Simulation summary

ordered In0.5Ga0.5S0.25Se0.75 [Pm, monoclinic]; HSE06+D3; computed electronic band gap 1.60 eV
CdZn2STe2 [C222, orthorhombic]; HSE06; computed electronic band gap 0.66 eV
BiSnPS6 [R3, rhombohedral], biaxially strained by +3% in the (0001) plane; rev-vdW-DF2; computed electronic band gap 0.27 eV
Ni2AgCu5 [C2/m], -2% biaxial strain in the (010) plane; HSE06; computed electronic band gap 0.00 eV
ordered Ba0.5Sr0.5Se0.75Te0.25 [I4/mmm, tetragonal]; HSE06; computed electronic band gap 2.67 eV
BaMg2Si2O7 [C2/c]; GW (G₀W₀@r²SCAN); computed electronic band gap 7.30 eV
zirconium disulfide [P63mc, hexagonal], biaxially strained by -1% in the (0001) plane; DSH; computed electronic band gap 1.93 eV; vs experiment: unstrained ZrS2 (P-3m1): band gap 1.7 eV
Rb2SBr4 [I4/mmm, tetragonal], [100], [001] shear strain component = +1.5%; HSE06; computed electronic band gap 3.13 eV
Ba2CuFeO3S [P4/nmm, tetragonal]; PBEsol+DMFT; computed electronic band gap 2.31 eV
ordered HfGe0.75Sn0.25 [Cmm2, orthorhombic]; HSE06; computed electronic band gap 0.00 eV
C10Br22 [P-1, triclinic], biaxially strained by -0.8% in the (100) plane; r²SCAN+D3(BJ); computed electronic band gap 0.00 eV
V3Te2Se2 [C2/m, monoclinic], FM state; HSE06; computed electronic band gap 0.00 eV
ordered Hg0.5Zn0.5Se0.5Te0.5 [P1, triclinic], P1 ordering, 58% unlike pairs; AM05; computed electronic band gap 0.17 eV
C24H16F4I2N2 [P-1, triclinic], uniaxial [010] strain of +2.4%; RS-DDH; computed electronic band gap 5.30 eV
Ba2RuCdO6 [Fm-3m], on the lattice of Ba2RuZnO6; BEEF-vdW; computed electronic band gap 0.00 eV
KTiSe2 [C2/c, monoclinic], with the lattice vectors of RbTiSe2; r²SCAN; computed electronic band gap 0.89 eV
Ga5N2PAs2 [R3m]; vdW-DF-cx; computed electronic band gap 0.00 eV
Pt2Ni3Si4 [P3m1, trigonal]; r²SCAN; computed electronic band gap 0.00 eV
KZnSbBr2Cl4 [C2, monoclinic]; HSE06; computed electronic band gap 3.98 eV
lanthanum scandate [P2/c, monoclinic], with the lattice vectors of LaLuO3; HSE06; computed electronic band gap 4.86 eV; vs experiment: unstrained LaScO3 (Pnma): band gap 6.0 eV (onset of optical conductivity)
ordered BaAu2SnSe0.5S2.5Te [P1, triclinic]; HSE06; computed electronic band gap 1.43 eV
pyrochlore Y2V2O7, biaxially strained by +2.25% in the (111) plane; vdW-DF2; computed electronic band gap 0.00 eV
In2AlGaSe6 [R3m]; r²SCAN+D4; computed electronic band gap 0.99 eV
C6H4Br2O2S [Pc, monoclinic], biaxially strained by -1% in the (001) plane; HSE06+D3(BJ); computed electronic band gap 4.06 eV